When Zn2STe [R3m] (+2.25% biaxial strain in the (0001) plane) is calculated with PBEsol on HSE06 bands + spin-orbit coupling, the electron mobility (directional average, 300 K) is 423.0 cm²/(V s), the electron mobility μn (avg. in strained plane, T = 300 K) is 409.2 cm²/(V s), the mobility of electrons along the normal to the strained plane at room temperature is 450.6 cm²/(V s), the μh (300 K, directional average) is 157.6 cm²/(V s), the 300 K average hole mobility in the plane of the applied strain is 217.1 cm²/(V s) and the hole mobility perpendicular to the strained plane at room temperature is 38.48 cm²/(V s).

When antiperovskite NSbSr₃ (at 2 GPa) is calculated with HSE06@PBE, the calculated Eg^dir is 1.085 eV. As measured, NSbSr3 (Pm-3m) at ambient pressure has a band gap of 1.15 eV (powder, diffuse reflectance).

We ran PBE on orthorhombic copper diselenide [Pnnm, No. 58] and found that its average DOS within approximately ±0.2 eV of the Fermi level is 0.476 states/eV per atom.

We ran r²SCAN+SOC on rhombohedral AsIn₂N [R3m, No. 160] and found that its average DOS within approximately ±0.2 eV of the Fermi level is 0.153 states/eV per atom and its Fermi-surface average of vF is 3.580 10⁵ m/s.

When tetragonal germanium(IV) sulfide [I-42d, No. 122] (lattice fixed to that of GeSe₂) is calculated with HSE06@PBE, the calculated band gap is 3.5 eV. When unstrained GeS2 (amorphous, glass) is measured, the optical gap is 3.2 eV (approximate).

When Ni3CdN [Pm-3m] is calculated with MACE-MPA-0 (machine-learned potential), the average volume per atom is 12 A^3/atom. As measured, it has a volume of 11.40 Å³/atom (diffraction).

We ran PET-OMAD-S (machine-learned potential) on NbMo3 [Cmmm] and found that its average volume per atom is 16 A^3/atom.

When tetragonal CHfN₃Ti₃ [P4mm, No. 99] is calculated with r2SCAN, the calculated band gap is 0.0 eV.